When Tl4Nb2S11 (space group P-1, No. 2) is calculated with BEEF-vdW, the cell volume per atom is 29.3 Å^3/atom. As measured, it has a volume of 25.44 Å³/atom (diffraction).
When α-zirconium (space group P63/mmc, No. 194) is calculated with r2SCAN+rVV10, the vL is 4.83 km/s, the shear wave velocity is 2.52 km/s and the TD is 293 K. In experiments on it, the longitudinal speed of sound is 4650 m/s, or 4.65 km/s (hexagonal, 298 K), the transverse speed of sound is 2250 m/s (hexagonal, 298 K) and the Debye temperature is 290 K (compiled low-temperature limit).